Calculated properties

## YSb [F-43m]
r²SCAN+rVV10 results
formation energy: -0.8 eV per atom
expt.: YSb (Fm-3m): formation enthalpy = -249.3 kJ/mol, or -1.292 eV/atom (powder, high-temperature direct synthesis calorimetry)

## BeB2S4 [Pc]
r2SCAN results
formation energy: -0.7 eV per atom